crystal; symmetry; case; method; remark; result; lab value
Sn5Sr3; Cmcm; -; HISS; -; atomic volume 31.6 Å3/atom; volume = 30.90 Å³/atom (diffraction)
Pt2IrBa6; R-3; Y_Ba defect, 1-in-24 replacement; vdW-DF-C09; doubtful: it includes the strain energy of another functional's geometry; substitution energy E_sub -0.54 eV; -